Calculated properties

We ran r²SCAN on Zr2Mn3Be14 (R-3m) and found that its cell volume per atom is 10.6 Å³/atom. When Li7CdMn6S7Br7 (R3) is calculated with r2SCAN+U+rVV10, the cell volume per atom is 23.4 Å³/atom. When HoMn2FeB2 (P6/mmm) is calculated with r²SCAN, the cell volume per atom is 11.9 Å³/atom. We ran r2SCAN+U on NiScRhO5 (P3c1) and found that its cell volume per atom is 10.5 Å³/atom. We ran r²SCAN on Y5C (P-6m2) and found that its cell volume per atom is 28.2 Å³/atom. We ran r²SCAN on MnNiAl2 (P4/mmm) and found that its cell volume per atom is 12.7 Å³/atom. We ran r2SCAN+U on CoFe3V2O10 (C2) and found that its cell volume per atom is 12.2 Å³/atom. When elpasolite K2NaAlH6 is calculated with r²SCAN, the cell volume per atom is 13.0 Å³/atom. We ran r2SCAN+rVV10 on YBi2CuO6 (P2/m) (no spin) and found that its cell volume per atom is 13.7 Å³/atom. We ran r2SCAN+rVV10 on NbWS5 (Pm) and found that its cell volume per atom is 19.1 Å³/atom. We ran r²SCAN on La2Be2GeAs (P63mc) and found that its cell volume per atom is 20.5 Å³/atom. We ran r²SCAN on Ca2RhSi (Amm2) and found that its cell volume per atom is 24.1 Å³/atom. When GeSb2Se6 (P1) is calculated with r2SCAN+rVV10, the cell volume per atom is 29.0 Å³/atom. When Li6MgV3O3H6F23 (R3) is calculated with HSE, the cell volume per atom is 25.3 Å³/atom. We ran r²SCAN on TiTaCr4 (F-43m) and found that its cell volume per atom is 13.4 Å³/atom. We ran r²SCAN on Bi5Fe7O18 (C2) and found that its cell volume per atom is 14.4 Å³/atom. We ran r²SCAN on SrRu2Te5 (Pca21) and found that its cell volume per atom is 27.0 Å³/atom. We ran r2SCAN+rVV10 on Y2BiO5 (P21/c) and found that its cell volume per atom is 14.5 Å³/atom. We ran r2SCAN+rVV10 on Al2S3 (P-31m) (spin-restricted) and found that its cell volume per atom is 20.4 Å³/atom. We ran r²SCAN on AgZnAlO3 (P21/m) and found that its cell volume per atom is 11.5 Å³/atom. We ran GGA-PBEsol on PrH3 (C2/m) and found that its cell volume per atom is 10.1 Å³/atom. When CoSnF7 (C2221) is calculated with r2SCAN+U+rVV10, the cell volume per atom is 12.1 Å³/atom. We ran r²SCAN on Sc5C2 (R-3m) and found that its cell volume per atom is 18.8 Å³/atom. When BaLa2Ga2As4 (P-1) is calculated with r²SCAN, the cell volume per atom is 27.9 Å³/atom. When Sr2Lu2O5 (R-3m) (spin-restricted) is calculated with r²SCAN, the cell volume per atom is 14.6 Å³/atom. When Zr2OSe3 (Ibam) is calculated with r2SCAN+rVV10, the cell volume per atom is 18.8 Å³/atom. When KV2NSe2 (P4/mmm) is calculated with r²SCAN, the cell volume per atom is 19.2 Å³/atom. We ran r2SCAN+rVV10 on BiSc2O5 (C2/c) and found that its cell volume per atom is 13.4 Å³/atom. When Co3Se4 (P2/m) is calculated with r²SCAN, the cell volume per atom is 16.9 Å³/atom. In the lab, Co3Se4 (C2/m) shows a volume of 16.29 Å³/atom (diffraction). When Au2IrWSe6 (P3) is calculated with r2SCAN+rVV10, the cell volume per atom is 22.9 Å³/atom. When CoSbO3 (Pc) is calculated with r2SCAN+U+rVV10, the cell volume per atom is 12.3 Å³/atom. We ran r2SCAN+rVV10 on Ge2Te (P-3m1) and found that its cell volume per atom is 26.3 Å³/atom.